DFT results

PBEsol run on InAl4P5 (R3m), at 3 GPa finished: volume = 20.7 Å³ per atom
LDA run on GeTe (P3m1) finished: volume = 27.6 Å³ per atom [measured: GeTe (Fm-3m): volume 27.27 Å³/atom (diffraction)]